compound	symmetry	case	functional	remark	result	experiment
Nb	Fd3̄m	-	HISS	-	volume 18.5 A^3/atom	Nb (Im-3m): volume 18.07 Å³/atom (diffraction)
Ge₅S₃Se₂	Immm	-	PBEsol	-	formation enthalpy -0.26 eV per atom	-
scheelite-type KTcO4	I41/a	-	PBEsol	-	εs 5.8	-
rhombohedral LaFeO₃	-	uniaxial [112̄0] strain of +2%	r2SCAN	doubtful: the cells may differ in a second way, such as a distortion that only some of them made, so their differences needn't come from the stated change	lattice constant a 5.567 angstrom; c-axis length 13.53 angstrom; minimum first-shell distance around La 2.396 angstrom; d_max from La to its first coordination shell 3.073 angstrom	-
MgCuO₂	I4mm	lattice parameters set to MgSnO₂ values	LDA	-	second-order elastic constant C44 -5.73 GPa	-
HfGeO₄	C2/m	-	LDA	-	theoretical bandgap energy 3.46 eV	-
YMnFeGe₂	I4̄m2	ε_biax = +1.5% in the (001) plane, all other strains zero	HSE06	-	DOS near EF (about ±0.2 eV) 0.396 states/eV per atom; spin polarisation in the vicinity of the Fermi level -28.27 %; maximum local spin moment 3.630 μB	-
GaPO₄	I4₁/a	P = 6 GPa	HSE06	-	volume 10.4 A^3/atom	GaPO4 (P3121) at ambient pressure: volume 12.74 Å³/atom (293 K, diffraction)
PbZnOTe	P6₃mc	-	HSE06	-	theoretical smallest valence-to-conduction band gap at the same k-point 2.682 eV	-
RuRhFe₂P₄	Pm	-	LDA	-	magnetic moment 0.00 Bohr magnetons per atom	-
Zn₅Ir₆Al	Immm	uniaxial [100] strain of +2%	HSE06	-	volume 13.7 A^3/atom	-
CoNiAl₂	Pmma	biaxial ε∥ = +2%, (010) plane	LAK	-	DOS near EF (about ±0.2 eV) 0.518 states/eV per atom	-
SnGe₅N₈	F4̄3m	-	PBEsol	-	hole effective mass (harmonic mean over directions) 0.950 m_e; isotropic shear modulus μ (Hill approximation) 137.3 GPa; E_VRH 340.9 GPa; second-order elastic constant C11 329.0 GPa; second-order elastic constant C12 164.5 GPa	-
Bi2Sb2STe5	R3m	+2% uniaxial strain along [11-20]	HSE06+D3	-	theoretical smallest valence-to-conduction band gap at the same k-point 0.704 eV; E(ε) − E(0) 1.955 meV atom⁻¹; uniaxial stress (tension positive) 1.121 GPa	-
CdZn5SSe5	P3m1	-	PBEsol	-	isotropic shear modulus μ (Hill approximation) 25.77 GPa; E_VRH 68.21 GPa; second-order elastic constant C11 100.1 GPa; second-order elastic constant C12 49.78 GPa; second-order elastic constant C13 39.85 GPa	-
HfTiMo₂O₁₀	P1̄	uniaxial ε_[001] = +2.4%, ε⊥ = 0	r2SCAN	-	theoretical bandgap energy 2.60 eV	-
LaIrSi₂	Cmcm	-	optB86b-vdW	doubtful: it includes the strain energy of another functional's geometry	formation enthalpy -0.95 eV per atom	-
In₄AlP₂Sb₃	Imm2	lattice parameters set to In₄AlAs₂Sb₃ values	HSE06	-	theoretical smallest valence-to-conduction band gap at the same k-point 0.418 eV	-
3R-AgInO₂	-	-	optPBE-vdW	-	bulk modulus 108 GPa	-
Ti2Co	I4/mmm	-1.2% uniaxial strain along [110]	PBEsol	-	DOS near EF (about ±0.2 eV) 0.877 states/eV per atom; average electron speed at the Fermi level 2.731 10⁵ m/s; spin polarisation in the vicinity of the Fermi level 5.70 %; maximum local spin moment 0.263 μB; E(ε) − E(0) 1.036 meV atom⁻¹; uniaxial stress (tension positive) -2.049 GPa	-
Ti5TaFe6	Immm	-	r2SCAN	-	magnetic moment 0.07 Bohr magnetons per atom	-
SrCaIrGaO6	Cm	-1% uniaxial strain along [001]	r2SCAN	-	magnetic moment 0.20 Bohr magnetons per atom	-
EuCd₂	Imma	-	PBEsol	-	volume 24.9 A^3/atom	-
Mo2VReTe8	Imm2	+2% biaxial strain in the (010) plane	r2SCAN+rVV10	doubtful: two programs disagree under rev-vdW-DF2	theoretical bandgap energy 0.26 eV	-